First-principles data

Task: estimate the HSE06 hybrid DFT result for Ta3CrMo2 (P4/mmm, No. 123).
Answer: calculated Eg 0.00 eV

Task: estimate the HISS+SOC result for InB4As5 (Imm2, No. 44).
Answer: calculated Eg 0.66 eV

Task: estimate the GGA-PBEsol result for Ba2HfZrSi2O10 (P-1) (remark: doubtful).
Answer: density 5.574 g/cm^3, a-axis lattice constant 5.830 Å, c lattice constant 7.542 Å and mean interatomic distance between hafnium and its 6 nearest neighbouring atoms 2.088 Å

Q: What does r2SCAN meta-GGA give for EuMg2Au (Cmcm, No. 63)?
A: The volume is 24.7 Å³/atom.

Task: estimate the rMS-RPBEl result for SrAlGa4 (P6/mmm, No. 191).
Answer: calculated Eg 0.00 eV

Task: estimate the GGA-PBEsol result for Al2SSe2 (Imm2, No. 44).
Answer: calculated Eg 2.09 eV

Task: estimate the MS-B86bl result for InBN2 (P-4m2, No. 115).
Answer: hole effective mass (harmonic mean over directions) 0.299 m₀

Q: What does GGA-PBEsol give for Cs2Na2ZrS3Se (P1, No. 1)?
A: The volume is 36.7 Å³/atom.

Task: estimate the HSE06 hybrid DFT result for LaZn3Si (P4mm, No. 99).
Answer: calculated Eg 0.00 eV

Q: What does MACE-MPA-0 (machine-learned potential) give for In2SiGeO6 (P31m, No. 157)?
A: The compression modulus is 95 GPa.

Task: estimate the M11-L result for B2PSb (R3m, No. 160).
Answer: calculated Eg 0.58 eV

Task: estimate the GGA-PBEsol result for Pt2Mo-type VNi2 (Immm).
Answer: volume 11.0 Å³/atom
Experiment gives VNi2 (Immm) a volume of 11.57 Å³/atom (diffraction).